DFT results

formula, symmetry, case, experimental value, functional, remark, result
CoGeF4, C2/c, at 3 GPa, -, r2SCAN+rVV10, -, calculated band gap Eg 1.83 eV
RbBeSb, "P63/mmc, hexagonal", -, -, PBEsol+D3, -, calculated smallest direct gap 0.838 eV
NaAlSe2, "I-42d, tetragonal", uniaxially strained by -1.6% along [110], -, SCAN+rVV10, -, electron band mass 0.24 mₑ
MgZrZn, "P4/nmm, tetragonal", shear strain of +3% between the [100] and [001] directions, -, BLYP, -, density of states N(E) averaged over approximately EF ± 0.2 eV 0.619 states/eV per atom; elastic strain energy 2.436 meV/atom; shear stress σs 1.256 GPa
H4ZnO2F2, "C2/m, monoclinic", -, -, BEEF-vdW, -, atomic volume 9.2 A^3/atom
C9H7N3OSe, P-1, -, -, HSE06+D3, doubtful, harmonic mean of the directional hole effective masses 4.622 mₑ
Mg3Sn2ZnO6, "P4mm, tetragonal", at 4.5 GPa, -, rev-vdW-DF2, -, atomic volume 14.0 A^3/atom
GeIn2Te4, I-4m2, -, -, r2SCAN, -, density of states N(E) averaged over approximately EF ± 0.2 eV 0.520 states/eV per atom
Laves phase RbBi2, -, -, -, r2SCAN, -, K0 33 GPa
W2O5, "C2/c, monoclinic", "(001)-plane biaxial strain: -3%, cell clamped out of plane", -, PET-MAD-S 1.6 (machine-learned potential), -, elastic strain energy 29.80 meV/atom; direction-averaged in-plane stress σip (positive for tension) -13.56 GPa
NbW2Ge2Si4, "Fmm2, orthorhombic", -, -, r2SCAN, -, density of states N(E) averaged over approximately EF ± 0.2 eV 0.270 states/eV per atom; arithmetic mean of the Voigt and Reuss shear moduli 164.0 GPa; Hill Young's modulus EH 386.6 GPa; Poisson's ratio νH in the Hill approximation 0.179; aggregate compressional wave velocity VP 6.735 km/s; isotropic aggregate VS 4.212 km/s
MnFePtNi5, "Amm2, orthorhombic", -, -, r2SCAN, -, magnetization M 1.36 μB per atom
NaLiZnS2, "P3m1, trigonal", in the NaLiZnSe2 lattice, "unstrained NaLiZnS2 (alloy, P-3m1): band gap 3.41 eV (UV-Vis transmission)", HSE06, -, calculated smallest direct gap 2.623 eV; harmonic mean of the directional hole effective masses 0.752 mₑ
HfZr3Mo2Si4, "Amm2, orthorhombic", -, -, HSE06, -, density of states N(E) averaged over approximately EF ± 0.4 eV 0.273 states/eV per atom
full-Heusler MnCo2Al, -, -, -, PBEsol, -, C12 174.2 GPa; C44 167.9 GPa; max. atomic spin moment ms 2.589 μ_B; Poisson's ratio νH in the Hill approximation 0.278; aggregate compressional wave velocity VP 6.987 km/s; isotropic aggregate VS 3.874 km/s
Zr4Si2CN, "P-3m1, trigonal", in the Ti4Si2CN lattice, -, r2SCAN, -, K0 383 GPa
TiSnPtS6, P-31c, -, -, SCAN+rVV10, -, ΔEf -0.82 eV per atom
MnCo2Ga3, "P4/mmm, tetragonal", -, -, SevenNet-0 (machine-learned potential), doubtful: it relaxed to a cell whose proportions differ from the given one's by over 8%, C44 93.70 GPa; Poisson's ratio νH in the Hill approximation 0.323; aggregate compressional wave velocity VP 4.692 km/s; isotropic aggregate VS 2.400 km/s; Debye temperature (elastic) 345.6 K
Li4LuSc3Te8, "C2/m, monoclinic", -, -, r2SCAN, -, ΔEf -1.38 eV per atom
Y2RePt3Si4, "P-4m2, tetragonal", -, -, r2SCAN, -, atomic volume 17.1 A^3/atom
Mn5Ge, "R32, rhombohedral", -, -, PBEsol, not the ground state, density of states N(E) averaged over approximately EF ± 0.2 eV 1.443 states/eV per atom; spin polarisation near the Fermi level 16.89 %; arithmetic mean of the Voigt and Reuss shear moduli 50.34 GPa; Hill Young's modulus EH 141.2 GPa; C11 344.8 GPa; C12 233.9 GPa
V3S3Se2Te, P3m1, -, -, PBEsol+DMFT, -, largest lasting magnetic moment of any d shell in the paramagnetic regime 0.653 μ_B; maximum instantaneous local moment of a d shell 1.919 μ_B; quasi-particle mass in units of the bare band mass 1.584
Li3MgW2Pd18, "I4mm, tetragonal", -, -, SevenNet-0 (machine-learned potential), -, ΔEf -0.27 eV per atom
TiCu4Cd, "F-43m, cubic", -, -, r2SCAN, -, K0 143 GPa